DFT results

We ran SCAN on monoclinic CuCd(SeO<sub>3</sub>)<sub>2</sub> (P2<sub>1</sub>/c) and found that its cell volume per atom is 14 Å3/atom. When CuCd(SeO3)2 (P21/c) is measured, the volume is 14.13 Å³/atom (293 K, diffraction). We ran SCAN on Mo3Sb7 (Im-3m) and found that its cell volume per atom is 22 Å3/atom. When CuAl2-type Mn<sub>2</sub>B is calculated with BEEF-vdW, the cell volume per atom is 9 Å3/atom. When it is measured, the volume is 9.29 Å³/atom (diffraction). When orthorhombic IrS<sub>2</sub> (Pnma) is calculated with r2SCAN meta-GGA, the cell volume per atom is 17 Å3/atom. Experimentally, it has a volume of 16.54 Å³/atom (diffraction).